* Cs1 F6 Rb2 Ru1 [Pmmn]: DFT (r2SCAN) saturation magnetic polarisation J_s 0.054 T
* NaMgVCl6 [P-31c]: r²SCAN+U saturation magnetic polarisation J_s 0.11 T
* As4 Mn3 Ni1 [P2/m]: DFT (r2SCAN) saturation magnetic polarisation J_s 0.87 T, DOS spin polarization at E_F -7 %
* In10IrS10 [Pbam]: r²SCAN+rVV10 saturation magnetic polarisation J_s 0.022 T, DOS spin polarization at E_F 40 %
* Br2 Eu7 H12 [P6̄]: DFT (r2SCAN) saturation magnetic polarisation J_s 1.78 T
* Cl3 N1 Yb2 [P1̄]: DFT (r2SCAN) saturation magnetic polarisation J_s 0.085 T
* Ni1 Pt3 [I4/mmm]: DFT (r2SCAN) saturation magnetic polarisation J_s 0.42 T, DOS spin polarization at E_F -46 %
* Ca1 Cl8 Na2 Np1 [P2/m]: r²SCAN+U saturation magnetic polarisation J_s 0.10 T
* F11 Pa2 Pb1 [Ibam]: DFT (r2SCAN) saturation magnetic polarisation J_s 0.044 T, DOS spin polarization at E_F 100 %
* Cu2 O6 Rh1 Te1 [P1̄]: r²SCAN+U saturation magnetic polarisation J_s 0.094 T
* In1 Ni8 Sn2 [Immm]: DFT (r2SCAN) saturation magnetic polarisation J_s 0.033 T, DOS spin polarization at E_F -18 %
* Cu1 Mg1 Mn4 O8 [P1]: r²SCAN+U saturation magnetic polarisation J_s 0.54 T
* orthorhombic GdF₃: DFT (r2SCAN) saturation magnetic polarisation J_s 1.62 T; vs observed: saturation moment per atom = 1.75 μB (powder, 2 K, VSM magnetometry)
* O6 Pu1 Se2 [P2₁/c]: DFT (r2SCAN) saturation magnetic polarisation J_s 0.35 T
* Ni5 Pt1 [Cm]: DFT (r2SCAN) saturation magnetic polarisation J_s 0.69 T, DOS spin polarization at E_F -74 %
* Fe2 Ir1 Ni6 [C2/m]: DFT (r2SCAN) saturation magnetic polarisation J_s 1.25 T, DOS spin polarization at E_F -59 %
* TaMn2FeC [P4/mmm]: DFT (r2SCAN) saturation magnetic polarisation J_s 0.064 T, DOS spin polarization at E_F -35 %
* Al1 Ba12 Cu6 [Im3̄]: DFT (r2SCAN) saturation magnetic polarisation J_s 0.020 T, DOS spin polarization at E_F 1 %
* TlPa2Cl8 [P-1]: r²SCAN+rVV10 saturation magnetic polarisation J_s 0.12 T, DOS spin polarization at E_F 100 %
* Ir1 Ni5 [Amm2]: DFT (r2SCAN) saturation magnetic polarisation J_s 0.77 T, DOS spin polarization at E_F -65 %
* Fe2 La1 Mg1 O6 [P1]: r²SCAN+U saturation magnetic polarisation J_s 0.42 T
* Ga1 Ni5 Se8 [F4̄3m]: DFT (r2SCAN) saturation magnetic polarisation J_s 0.13 T, DOS spin polarization at E_F 98 %
* NiPtCu [P4/nmm]: DFT (r2SCAN) saturation magnetic polarisation J_s 0.30 T, DOS spin polarization at E_F -35 %
* Hf5 Mn1 Ru4 [P4/mmm]: DFT (r2SCAN) saturation magnetic polarisation J_s 0.008 T, DOS spin polarization at E_F -32 %
* Mn1 Sn2 Y1 [Pbam]: DFT (r2SCAN) saturation magnetic polarisation J_s 0.47 T, DOS spin polarization at E_F -9 %
* B1 Ce1 Pt3 [P4mm]: DFT (r2SCAN) saturation magnetic polarisation J_s 0.13 T, DOS spin polarization at E_F 65 %
* EuNpO₄(OH)·H₂O [P1̄]: DFT (r2SCAN) saturation magnetic polarisation J_s 0.55 T, DOS spin polarization at E_F 99 %
* Ba3 Fe1 Ge5 O14 [C2]: r²SCAN+U saturation magnetic polarisation J_s 0.14 T
* CuAuO2 [I4122]: DFT (r2SCAN) saturation magnetic polarisation J_s 0.019 T, DOS spin polarization at E_F -31 %
* Cr2 Mo3 V7 [I4/mmm]: DFT (r2SCAN) saturation magnetic polarisation J_s 0.005 T, DOS spin polarization at E_F 5 %
* Ni5 Pt6 Zn1 [Cmmm]: DFT (r2SCAN) saturation magnetic polarisation J_s 0.47 T, DOS spin polarization at E_F -60 %
* O6 Ru1 Sr3 [P2₁/c]: DFT (r2SCAN) saturation magnetic polarisation J_s 0.16 T, DOS spin polarization at E_F 100 %